When trigonal HgMnGaF6 (P321, No. 150) is calculated with DFT-r2SCAN, the magnetic moment is 0.6 μB per atom.
When a sheet of Cr3Te4 is calculated with DFT (LDA), the WF is 5.1 eV.
When orthorhombic SrCu2PbSe4 (Ama2, No. 40) is calculated with DFT-PBE, the D(E) averaged from about 0.4 eV below to about 0.4 eV above E_F is 0.511 states/eV per atom.
We ran DFT-r2SCAN on rhombohedral aluminum antimonide (AlSb) (R-3m, No. 166) and found that its cell volume per atom is 23 A^3/atom. Measurements on AlSb (F-43m) find a volume of 28.86 Å³/atom (diffraction).
When CdHgZn2S4 (P1) (Cm order with 54% unlike pairs) is calculated with DFT-PBEsol, the cell volume per atom is 22 A^3/atom.
We ran optB88-vdW on Re2AuGa (P4/mmm) (remark: doubtful: it includes the strain energy of another functional's geometry) and found that its ΔE_f is 0.6 eV/atom.
When Y2Ta2O9 (C2/m) is calculated with DFT-PBEsol, the ΔE_f is -2.9 eV/atom.
When Ba2AgAuSb2 (P-6m2) (on the lattice of Ba2AgAuBi2) is calculated with DFT (LDA) (remark: doubtful), the D(E) averaged from about 0.2 eV below to about 0.2 eV above E_F is 0.033 states/eV per atom.
We ran PBEsol+U on ScTaO4 (Pnc2) and found that its calculated minimum direct energy gap is 3.572 eV.
When monoclinic Ge11Si (Cm, No. 8) is calculated with DFT-PBE, the ΔE_f is 0.0 eV/atom.
We ran DFT-PBE on cubic Ta3Mn2FeC (Fd-3m, No. 227) and found that its largest local spin magnetic moment μ_spin is 1.470 Bohr magnetons.
We ran CHGNet 0.3.0 (machine-learned potential) on zinc oxide (ZnO) (uniaxially strained by -1.2% along [0001]) and found that its lowest optical phonon frequency at Γ (imaginary shown as negative) is 99.00 cm⁻¹.
When orthorhombic titanium monosilicide (TiSi) (Cmmm, No. 65) (uniaxially strained by +1% along [001]) is calculated with rSCAN, the D(E) averaged from about 0.2 eV below to about 0.2 eV above E_F is 0.537 states/eV per atom.
We ran rVV10 on HfSe2 (P63/mmc) and found that its unit cell dimension a is 3.707 Å, its c lattice constant is 13.02 Å, its crystal density is 7.211 g cm⁻³ and its average nearest-neighbor distance ⟨d_NN⟩ is 2.728 Å. Experimentally, HfSe2 (P-3m1) has a density of 7.46 g/cm³.
We ran DFT-PBEsol on trigonal CsTlBr2 (P-3m1, No. 164) and found that its stiffness matrix element C13 is 12.44 GPa, its stiffness matrix element C33 is 26.86 GPa, its stiffness matrix element C44 is 10.59 GPa, its Voigt-Reuss-Hill Poisson ratio ν_VRH is 0.335, its longitudinal wave speed c_L in a polycrystal is 2.160 km s⁻¹ and its S-wave velocity of the polycrystalline material is 1.077 km s⁻¹.
We ran LAK on tetragonal indium monoselenide (InSe) (I4/mcm, No. 140) and found that its cell volume per atom is 31 A^3/atom.